Compound  Space group  Case  Functional  Calculated bandgap energy [eV]  measured
SbB$_3$N$_3$  P3  -  DFT-HSE06  1.4  -
wurtzite BAs  P63mc  -  DFT-HSE06  1.8  BAs (zincblende, F-43m): band gap 1.83 eV (single crystal, UV-Vis transmission)
RbBiMo$_2$O$_8$  P-3m1  -  DFT-HSE06  4.6  -
Cd$_3$In$_2$Si$_2$P$_4$S$_4$  P-4  -  TASK  3.0  -
LuCu  Pm-3m  -  DFT-PBEsol  0.0  -
Mg$_4$As$_2$O  Fd-3m  -  DFT-HSE06  0.0  -
Sc$_2$GaN$_3$  Cmc2$_1$  -  DFT-r2SCAN  1.4  -
KIrTe$_2$  R-3m  -  DFT-HSE06  1.6  -
MgZn$_2$BeTe$_4$  I-4  -  G0W0 with spin-orbit coupling  3.0  -
Gd6WO12  R-3  -  DFT-HSE06  4.4  -
CeThON2  P3m1  -  DFT-HSE06  2.2  -
Li$_2$ZnAl$_2$(CN$_2$)$_5$  C222  -  B3LYP  5.4  -
LiLuMg$_{12}$Se$_{13}$S  P3m1  -  DFT-HSE06  0.8  -
wadsleyite (Mg$_2$SiO$_4$)  Imma  -  DFT-r2SCAN  5.6  Mg2SiO4 (forsterite, Pnma): band gap 8.4 eV (single crystal)
Cd$_2$SiAs$_4$  I-4  -  DFT-r2SCAN  0.0  -
Tl2GaTi(AsO4)3  P213  -  DFT-HSE06  4.1  -
LiVO$_3$  P2$_1$/c  -  DFT-HSE06  4.7  LiVO3 (C2/c): band gap 3.1 eV (powder, 295 K, diffuse reflectance)
Ca$_4$CoHf$_5$Ti$_5$TaO$_{28}$  P1  -  DFT-HSE06  3.6  -
stibiotantalite (TaSbO$_4$)  -  -  DFT-HSE06  4.2  band gap 3.7 eV (powder, diffuse reflectance)
AgBi$_3$O$_6$  P2$_1$/c  -  DFT-HSE06  2.2  -
MgTe  P4/nmm  -  DFT-HSE06  2.5  MgTe (F-43m): band gap 3.5 eV (quoted in the Experimental column of Table 1)
GaBO$_3$  P2$_1$  -  HSEsol  6.2  -
ZnS  P4$_2$/mnm  -  DFT-HSE06  3.5  ZnS (zincblende, F-43m): band gap 3.68 eV (300 K)
TaO(AsO4)  C2  -  r2SCANh  4.9  -
K3LiCuSiAs3  P21/m  -  DFT-HSE06  1.0  -
Mg$_2$SnO$_4$  Cmmm  -  G0W0 with spin-orbit coupling  5.8  -
Ba2SiO3(CN2)  R-3c  no spin  PBE0  5.4  -
Bi$_2$In$_3$Sb$_4$S$_{12}$Cl$_3$  C2/m  -  DFT-HSE06  2.0  -
Pb$_3$Sn  P6$_3$/mmc  -  r2SCAN+rVV10  0.0  -
CaO  P63/mmc  -  DFT-HSE06  5.4  CaO (rocksalt, Fm-3m): band gap 6.9 eV
PO$_2$  R3m  -  GW (G0W0 from r2SCAN)  8.6  -
BaCeAs$_2$  R-3m  -  r2SCAN+rVV10  0.7  -